DFT results

* Mo3Ga4 in Immm: SevenNet-0 (machine-learned potential) volume 15 Å³ per atom
* RuCo2NiAl4 in P4/mmm: PET-OMat-S (machine-learned potential) volume 12 Å³ per atom
* SrRu2Ge2 in I4/mmm: DFT (PBEsol) volume 19 Å³ per atom
* Ti3FeRh2 in P4/mmm: DFT (PBEsol) volume 14 Å³ per atom
* Ta5Nb3N6 in C2/m: r2SCAN meta-GGA volume 12 Å³ per atom
* NaAcPo2 in R-3m: DFT (PBEsol) volume 38 Å³ per atom
* YTaN2O in Pmc2_1: r2SCAN meta-GGA volume 12 Å³ per atom
* LaGeI in P-3m1: r²SCAN+D3(BJ) volume 32 Å³ per atom
* Li2NbF6 in C2/m: DFT (PBEsol) volume 11 Å³ per atom [observed: Li2NbF6 (P-31m): volume = 10.95 Å³/atom (diffraction)]
* Sc3Hf3MnTe2 in P-62m: MACE-MPA-0 (machine-learned potential) volume 22 Å³ per atom
* In2Ga3As2Sb3 in Imm2: r2SCAN meta-GGA volume 29 Å³ per atom
* AgCu in Cmmm: PET-MAD-S 1.6 (machine-learned potential) volume 14 Å³ per atom